First-principles data

We ran PET-MAD-S 1.6 (machine-learned potential) on a (010)-oriented ordered Hf0.5Ti0.5S2 surface (Cmmm) (film 4.2 angstroms in thickness) and found that its surface energy γ is 0.74 J m⁻².
We ran PW91 on a (001)-oriented B20 PtAl surface (P213) (film 9.8 angstroms in thickness) (remark: doubtful: it includes the strain energy of another functional's geometry) and found that its surface energy γ is 1.49 J m⁻².
When a neutral O vacancy (site 2 of 3) in B-Ta2O5 (C2/c) (28-atom cell) is calculated with mBJ, the total magnetization of the cell is 0.000 Bohr magnetons and the maximum local spin moment is 0.000 Bohr magnetons.
We ran PET-MAD-S 1.6 (machine-learned potential) on the (0001) surface of Li3Bi (P63/mmc) (4.2 Å film) and found that its surface energy γ is 0.39 J m⁻².
We ran MACE-MPA-0+D3(BJ) (machine-learned potential) on HfGeO4 (Pc) and found that its atomic volume is 10.5 Å3/atom. As measured, HfGeO4 (I41/a) has a volume of 10.34 Å³/atom (diffraction).
We ran MACE-MPA-0 (machine-learned potential) on a neutral hydrogen interstitial defect (H_i) in ordered AlAs0.5Sb0.5 (R3m) (28-atom cell, μ_i = μ_i(pure element)) and found that its formation energy is 0.79 eV.
We ran vdW-DF2 on LaNbO4 (I41/a) and found that its theoretical band gap is 3.82 eV. As measured, LaNbO4 (monoclinic fergusonite, C2/c) has a band gap of 4.35 eV (powder, UV-vis diffuse reflectance).
When CdIn2S4 (I-4) is calculated with rSCAN (remark: doubtful: it includes the strain energy of another functional's geometry), the E_f is -0.77 eV atom⁻¹.